Simulation summary

A C atom (in C2H5S; bonded to 3 H and C) of the adsorbed product of the step EtSH → SEt* + H* (EtSH dissociates at a bond to H) on bare W(110) surface (surface coverage 0.88 nm⁻²) was studied in RPBE ΔSCF on r2SCAN+rVV10 geometries (remark: its lab check passed, but had no case like this; the product may have lower forms), where its core-level C 1s binding energy (from the Fermi level, calibrated to one measured line) equals 285.09 eV.

Within GGA-PBEsol, the band of the symmetric Si-C stretch of CH3 bonded to Si (mixed with the motion of the slab's own bonds; one mode per cell) at the reacting site after the step SiMe3(NMe2) → SiMe3* + NMe2* on clean α-Al2O3(0001) surface (cell covering 1.4 square nanometres) (remark: such values missed their lab check in r2SCAN+rVV10; the product may have lower forms) is found to have a harmonic wavenumber of 643 cm-1.

Within rev-vdW-DF2, CH3CH2CH2CH_ad → CH3CH2CH2C_ad + H_ad on Al-terminated γ-TiAl (110) (remark: not checked against measurements) is found to have a reaction energy (each species adsorbed separately) of -0.39 eV.

substitutional Cl (Ni site) at the (011) twin boundary of NiSi in the MnP structure (solute coverage 1.51 atoms/nm²) was studied in r²SCAN (remark: not checked against measurements), where its segregation energy from the same sort of site in bulk NiSi (negative if bound) (most stable site) equals -0.72 eV.

Within harmonic transition-state theory on rev-vdW-DF2, CCHCHCHCC(ads) → CCHCHCHC(ads) + C(ads) on mixed-terminated (Al/Sc) Al3Sc(111) (remark: this method missed its lab check on barriers; an adsorbed atom has sunk below the surface) is found to have a log10 of the backward rate constant in s⁻¹ (300 °C, per site at unit coverages) of 2.7.

Within PBE0-D3(BJ)/SMD//B3LYP-D4 with no outer waters, the aqueous conversion of [Y(HO2)3(H2O)3] (roughly capped square antiprismatic, singlet, ligand bound by 3 O and 3 OH, protonated at coordinated O ×3) to [Y(HO2)3(H2O)2] (dodecahedral, singlet, ligand bound by 3 O and 3 OH, protonated at coordinated O ×3) (balanced by liquid water; ligand, in any protonation state: peroxide) (remark: not checked against measurements) is found to have a standard Gibbs energy change at 25 °C of 2.2 kJ/mol.

MoOF4 adsorbed on hydroxylated monoclinic ZrO2(-111) with 4.5 bridging OH nm⁻² (at a gas pressure of 10 Pa, in a 1.33 nm² simulation cell) was studied in transition-state theory on HSE06-D3(BJ)//r2SCAN+rVV10 (remark: not checked against measurements; includes a rearrangement of the surface), where its log10 of the equilibrium fractional coverage by the intact molecule, ignoring reactions (250 °C) equals 0.0.

the reaction Mo(PhEt)2* → Mo(cyclo[C(CHCH3)CHCHCHCHCH])(PhEt)* + H* on Mo(110) precovered with 9.1 O per nm² (1.75 nm² cell, PhEt: ethylbenzene) was studied in r2SCAN+rVV10//rev-vdW-DF2 (remark: this method puts whole depositions too far uphill; includes a transfer of charge that depends on the cell, and is probably overstated), where its reaction energy (each species adsorbed separately) equals -1.94 eV.

Within HSE06 on r2SCAN geometries, 1/3[2-1-10](0001) slip in gallium mononitride in P6_3mc (on the shuffle plane) (remark: not checked against measurements) is found to have a unstable stacking fault energy (also relaxed sideways) of 2512 mJ/m².

The N_i-O_i defect pair in elemental rhodium in Fm-3m (108-site supercell, N–O distance 4.14 Å, no shared host neighbors, N coordinated by 6 Rh and O by 4 Rh) was studied in PBEsol on rescaled r2SCAN geometries (remark: not checked against measurements), where its binding energy (positive if they attract) equals 0.041 eV.

Within RPBE, CrB-type SrGe in Cmcm (axes c < a < b) is found to have a lattice constant a of 4.894 Å, a lattice constant b of 11.674 Å and a lattice constant c of 4.268 Å. As measured, it has a = 4.808, b = 11.36, c = 4.169 Å (diffraction, on the paper's own axes).

Within ωB97X-D3(BJ), gaseous Nb(NH2)5⁻ (doublet, anion of: pentaamidoniobium) is found to have a zero-point energy of 3.332 eV.

Within r2SCAN-D4//ωB97X-D3(BJ), the polar dissociation of an isolated GaH(PH3) molecule to GaH⁻ and PH3⁺ by electron impact (remark: not checked against measurements) is found to have a thermochemical threshold energy at 0 K of 9.69 eV.

Within ωB97M-V//ωB97X-D3(BJ), the gas-phase dissociative electron attachment e⁻ + SnCl(NMe2)2 → Sn(NMe2)2 + Cl⁻ (remark: not checked against measurements) is found to have a thermochemical threshold energy at 0 K of -1.32 eV.

face-centred cubic copper (111) surface beneath a thin melt-quenched titanium layer (film areal density 26×10¹⁴ cm⁻², averaged over 2 structural models, A = 89 Å²) was studied in r2SCAN + Boltzmann transport (remark: this method missed its lab check; a learned potential made the layer; so thin a layer can crystallize, which makes the result depend on the cell; a lower electronic state was found but not used), where its diffuseness 1 - p of electron scattering (share of drift momentum lost, 0 if specular) equals 0.751 and its added resistivity times thickness per surface of a thick film equals 8.75 μΩ cm nm.

The reaction Li* + F* + H2(g) → LiH* + HF(g) at a top Li atom (originally bonded to 5 F) on LiF(100) facet (simulation cell with a 1.18 nm² cross-section parallel to the surface) was studied in rev-vdW-DF2//r2SCAN+rVV10 (remark: not checked against measurements), where its reaction energy of the ligand's uptake equals 2.56 eV.